Compound & Space group & System & Theory & Remark & Calculated E_g (direct) [eV] & observed \\
\hline
alpha-cristobalite gallium phosphate & - & - & HSE06@PBE & - & 6.711 & GaPO4 (P3121): band gap = 7.1 eV \\
LiNH2O3 & P21/c & 2D slab, 1 layer & HSE06@PBE & - & 4.519 & - \\
ordered In0.5Ga0.5Sb(11-20) & P3m1 & 4.5 Å film & DFT (r2SCAN) & - & 1.493 & bulk In0.5Ga0.5Sb (alloy, F-43m): band gap = 0.43 eV \\
Bi2OS2 & P4/nmm & - & PBE+D3(BJ) & - & 0.893 & optical gap = 0.99 eV (from a Tauc plot that assumes a direct transition, at an unstated temperature, by diffuse reflectance, on a powder) \\
WSn2 & P6222 & - & HSEsol & - & 0.796 & - \\
InAlS3 & P63/mmc & - & HSE06@PBE & - & 2.378 & - \\
rock-salt BaSe & Fm-3m & - & HSE06@PBE & - & 3.069 & smallest direct gap = 3.66 eV (NaCl structure, 2 K, at X) \\
GeSi2N4(010) & P21/m & 7.4 Å film & HSE06@PBE & - & 2.340 & - \\
ordered HfS0.75Se1.25 & Cm & - & optB88-vdW & - & 0.428 & - \\
WSSe & Cm & 2D slab, 1 layer & PBE+D3(BJ) & - & 1.694 & WSSe (alloy, P63/mmc): optical gap = 1.77 eV (1 layer, micro-photoluminescence peak) \\
YSc2N3 & Immm & (010) surface, 4.7 Å film & hybrid DFT (HSE06) & - & 1.619 & - \\
TiSSe & R3m & 2D slab, 3 layers & PBE+D3(BJ) & - & 0.735 & - \\
SnGeBi4Se8 & Cm & sheet, 1 layer & r2SCAN+D3(BJ) & doubtful: the gap is so narrow that the bands may be crossed or inverted & 0.386 & - \\
bromargyrite (silver bromide) & - & (001) slab, 11.7 Å film & HSE06@PBE & - & 3.480 & bulk AgBr (phase not stated): smallest direct gap = 4.44 eV (4.2 K, exciton peak plus binding energy, optical absorption) \\
In2GaPAs2 & P3m1 & (11-20) surface, 6.2 Å film & hybrid DFT (HSE06) & - & 1.329 & - \\
YAlN2(11-20) & R3m & 3.4 Å film & DFT (LDA) & - & 1.506 & - \\
Al4As3Sb & Cm & - & HSE06@PBE & - & 1.639 & - \\
zinc-blende cadmium selenide(110) & - & 12.9 Å film & PBEsol+D3(BJ) & - & 1.105 & bulk CdSe (sphalerite, F-43m): band gap = 1.7 eV (300 K, direct) \\
indium monotelluride (InTe) & P63/mmc & 2D slab, 3 layers & r2SCAN+D3(BJ) & - & 1.249 & InTe (P63/mmc): band gap = 1.8 eV (film, 2 layers, scanning tunnelling spectroscopy) \\
ordered Mg0.5Zn0.5Cl2 & C2/m & - & HSE06@PBE & - & 5.916 & - \\
ordered MoSSe0.5Te0.5 & Pm & 2D slab, 1 layer & DFT-PBE & - & 1.495 & - \\
Ga3PAsSb(100) & Imm2 & 10.1 Å film & HSEsol & - & 1.324 & - \\
Ga2AlAs3(010) & Imm2 & 18.1 Å film & HSE06@PBE & - & 1.877 & - \\
SnSSe & P3m1 & 2D slab, 3 layers & DFT (r2SCAN) & - & 1.370 & - \\